Simulation summary

Formula & Symmetry & Case & Functional & Remark & Atomic volume [Å³ per atom] & experimental value \\
\hline
SnO$_2$ & P6$_3$/mmc, no. 194 & - & GGA-PBEsol & - & 29 & SnO2 (P42/mnm): volume = 11.92 Å³/atom (diffraction) \\
CH5NSe2 & Pc & at 4 GPa & HSE06+D3 & - & 12 & - \\
Sc$_5$In$_4$Ge & P4/mmm, no. 123 & -1.5% equibiaxial strain in (110) & PET-OMat-S (machine-learned potential) & - & 22 & - \\
SrPd3Au2 & P6/mmm & - & PET-OMat-S (machine-learned potential) & - & 20 & - \\
PdAuAgSn$_2$ & P3m1, no. 156 & - & optB88-vdW & - & 21 & - \\
PtSn$_4$ & P3$_1$21, no. 152 & - & PET-OMat-S (machine-learned potential) & - & 25 & PtSn4 (Ccce): volume = 23.39 Å³/atom (diffraction) \\
MnIrZn$_4$ & Immm, no. 71 & - & MACE-MPA-0 (machine-learned potential) & not the ground state & 14 & - \\
ZrTiSn2Se2 & P4mm & - & N12 & - & 20 & - \\
CH$_7$P$_7$O$_4$ & Pc, no. 7 & -1% equibiaxial strain in (100) & rVV10 & - & 14 & - \\
In$_3$GaTe$_2$Se$_2$ & R3m, no. 160 & -1.2% equibiaxial strain in (0001) & r²SCAN+D3(BJ) & - & 31 & - \\
Ba$_3$Pb$_5$O$_8$ & I4mm, no. 107 & - & rSCAN & - & 20 & - \\
Ni$_7$PdAl$_4$ & Pm, no. 6 & - & HISS & - & 12 & - \\
Cs & Im-3m & - & DFT-LDA & - & 76 & volume = 110.45 Å³/atom (5 K, diffraction) \\
LuHfZr2N4 & P2/m & - & SevenNet-l3i5 (machine-learned potential) & - & 12 & - \\
VMnCoPt & Pmmm, no. 47 & - & PET-OMat-S (machine-learned potential) & - & 12 & - \\
ScGa$_3$Al$_3$Sb$_7$ & R3m, no. 160 & - & r2SCAN meta-GGA & - & 30 & - \\